Measurements on GdSi2 (phase not stated) find a density of 6.4 g/cm³.
Q: What does r²SCAN give for GdSi2 (Fd-3m)?
A: The D_calc is 6.67 g/cm^3, the E_compound − E_competing phases is 306 meV per atom, the atomization energy per atom is 4.76 eV atom⁻¹ and the electronic density of states at the Fermi level N(E_F) is 0.50 per eV per atom.

Task: estimate the r²SCAN result for Ru2Si2Sr (I4/mmm) (spin polarization neglected).
Answer: mean atomic volume 18 A^3/atom

Measurements on Cl2Co (R-3m) find a volume of 21.09 Å³/atom (diffraction).
Task: estimate the r²SCAN result for Cl2Co (P42/nmc).
Answer: mean atomic volume 25 A^3/atom

As measured, MnO3Sc (P63cm) has a density of 4350 kg/m³.
Task: estimate the r²SCAN result for MnO3Sc (R3).
Answer: D_calc 4.54 g/cm^3 and atomization energy per atom 6.07 eV atom⁻¹

Task: estimate the r2SCAN+rVV10 result for SnBr2 (P-3m1).
Answer: net magnetic moment μ 0.0 Bohr magnetons per atom

In the lab, O2V (P42/mnm) shows a Curie-Weiss temperature of -629 K (fit above the metal-insulator transition).
Q: What does r2SCAN+U fit to orders give for O2V (Pca21)?
A: The Curie-Weiss temperature from energy mapping is 323 K and the spin stiffness D (fit to magnetic orderings) is 331 meV Å².

Task: estimate the r2SCAN+rVV10, against HSE06's band edges result for the hydrogen vacancy in BeH5K3 (I4/mcm).
Answer: donor level below the CBM 2.11 eV, acceptor ionization energy 4.74 eV and ionisation energy of the defect's deepest level with respect to the closer band edge 2.11 eV

When O6WY2 (P2/c) is measured, the formation enthalpy is -3.373 eV/atom.
Task: estimate the GGA-PBE result for O6WY2 (C2/c).
Answer: ΔH_f -3.0 eV atom⁻¹